First-principles data

When calcite-type ScBO₃ (space group R-3c) is calculated with r²SCAN, the shear elastic modulus is 86 GPa and the tensile modulus is 222 GPa.
We ran the RPA on formation and cohesion (on r2SCAN's orbitals) on triclinic Pd₁₃B₂ (space group P-1) and found that its formation energy from exact exchange plus RPA correlation (EXX+RPA) is -0.16 eV per atom and its E_coh (RPA) is 4.01 eV per atom.
When a (110) slab of tetragonal Zr₂Co₂Pb (space group P4/mbm) (slab: large) is calculated with the study of adsorption in BEEF-vdW (on RPBE's structures), the σ_BEEF-vdW(ΔE_ads(H)) is 0.08 eV.
We ran r²SCAN on orthorhombic Sb₃AsS₆ (space group Pmc2₁) (temperature: 300, carriers: electrons, doping: 19) and found that its electron drift mobility along the second-best axis at T = 300 K from AMSET is 16 cm²/Vs, its POP share of the total electron scattering rate at 300 K (pure crystal) is 95 %, its Fröhlich scattering rate for electrons in the pristine material at 300 K is 112.4 per ps, its AMSET-calculated mobility at 300 K for an electron concentration of 10¹⁹ cm⁻³ is 53 cm²/Vs, its AMSET n-type conductivity at 300 K for n = 10¹⁹ cm⁻³ is 85 S/cm and its peak n-type thermoelectric power factor S²σ at 300 K along the most favorable axis, from AMSET is 13.7 μW/(cm K²).
In experiments on CrTa2O6 (P42/mnm), the volume is 11.64 Å³/atom (diffraction). When tetragonal trirutile CrTa₂O₆ is calculated with r2SCAN+rVV10, the cell volume per atom is 11.1 Å^3/atom.
We ran r²SCAN on tetragonal HfZrO₄ (space group P-4m2) and found that its r2SCAN high-frequency relative permittivity is 4.90.
We ran r2SCAN+D4 on a (0001) slab of hexagonal GeSb₂Te₄ and found that its E_surf is 0.13 J m-2.
When the (110) surface of Eu3InO (space group Pm-3m) is calculated with r²SCAN, the work function Φ is 2.30 eV.
We ran HSE06 on monoclinic Cu₂ZnSiSe₃S (space group Pc) and found that its theoretical smallest valence-to-conduction band separation at the same k-point is 2.30 eV, its density is 4.90 g/cm³ and its E_compound − E_competing phases is -4 meV/atom.
We ran r²SCAN on a (101) slab of orthorhombic Dy₂Ni₃Si₅ (space group Ibam) (remark: on (101), C next to Dy and Ni, H to Dy, Ni and Si) and found that its final-state energy for CH₄ dissociation onto adjacent sites (r2SCAN) is 0.22 eV.
We ran r2SCANh on Cu8Ga7MoO16 (space group P1) (remark: the magnetic order is undecided) and found that its maximum local moment m_max is 1.13 Bohr magnetons, its μ0M is 0.09 T and its energy of the lowest non-ferromagnetic order relative to the ferromagnetic state is -4 meV per magnetic atom.
We ran HSE06 on Cs2AgAl3F12 (space group R-3m) and found that its theoretical smallest valence-to-conduction band separation at the same k-point is 5.86 eV.
We ran r2SCAN+rVV10 on the neutral Te vacancy (V(Te)) in tetragonal K₂HgSnTe₄ (space group I-42m) (Te-rich conditions) and found that its defect formation enthalpy ΔHf is 1.17 eV.
When tetragonal Ti₄AlGe₇ (space group I-4m2) is calculated with PBEsol, the ΔEf is -0.54 eV per atom.
When In2ZrSe3 (space group P21/m) is calculated with r2SCAN+rVV10, the density is 5.68 g/cm³, the E_compound − E_competing phases is 38 meV/atom and the cohesive energy Ec is 4.18 eV per atom.
When rhombohedral PbZr₄S₈ (space group R-3m) is calculated with r²SCAN, the net magnetic moment μ is 0.00 μB per atom.
We ran r²SCAN on monoclinic Ag₈Zn₃Sc₄TiF₂₈ (space group Pm) and found that its ΔEf is -2.75 eV per atom.
We ran HSE06 on orthorhombic BaLaGa₃O₇ (space group Cmm2) and found that its theoretical smallest valence-to-conduction band separation at the same k-point is 5.12 eV.
When orthorhombic SiAs2 (space group Pbam) is calculated with r2SCAN+D4, the exfoliation energy normalised by in-plane area is 17.3 meV/Å^2, the monolayer ionization potential is 5.529 eV, the total magnetic moment per area of an isolated single layer is 0 μB per nm², the theoretical ΔE (lowest direct gap − fundamental gap, free-standing 1L) is 0.00 eV and the theoretical bulk-to-monolayer band-gap widening is 0.50 eV.
As measured, SiC (3-layer polytype, F-43m) has a highest zone-centre phonon of 795 cm⁻¹ (Raman). When 8H-SiC (space group P6₃mc) is calculated with a learned potential, harmonic, on a structure that the potential relaxed and DFT didn't, the lowest Γ-point optical phonon frequency from a machine-learned potential (negative if imaginary) is 115 cm-1, the MLIP highest zone-center phonon frequency without the non-analytical correction is 978 cm-1, the lowest vibrational wavenumber among modes that double the unit cell (machine-learned force field, negative when imaginary) is 60 cm-1, the wavenumber of the largest imaginary mode from a machine-learned force field (written as negative, 0 if absent) is 0 cm-1, the highest phonon frequency from a machine-learned interatomic potential is 979 cm-1 and the mean phonon frequency ⟨ω⟩ (MLIP) is 609 cm-1.
We ran r²SCAN on the neutral O vacancy (V(O)) in tetragonal SnGeO₄ (space group I4₁md) (O-rich conditions) and found that its defect formation enthalpy ΔHf is 4.32 eV.
We ran r2SCANh on NiIn8As7S32 (space group C2) (remark: the magnetic order is undecided) and found that its net magnetic moment μ is 0.02 μB per atom.
We ran r2SCANh on monoclinic Cu₁₆MgHg₇Ge₈S₃₂ (space group Cm) and found that its cell volume per atom is 19.8 Å^3/atom.
We ran r²SCAN on trigonal Fe₂Al (space group P-3m1) and found that its shear elastic modulus is 83 GPa and its tensile modulus is 212 GPa.